Simulation summary

Within PET-MAD-S 1.6 (machine-learned potential), cubic zinc sulphide (remark: without LO-TO splitting) is found to have a highest-frequency Γ mode without LO–TO splitting of 277 1/cm. In the lab, ZnS (F-43m) shows a highest zone-centre phonon of 278 cm⁻¹ (at 16 K, by Raman scattering).

A two-dimensional crystal of platinum diselenide (+0.75% in-plane biaxial strain) was studied in GFN1-xTB (tight binding) (remark: without LO-TO splitting), where its highest-frequency Γ mode without LO–TO splitting equals 217 1/cm.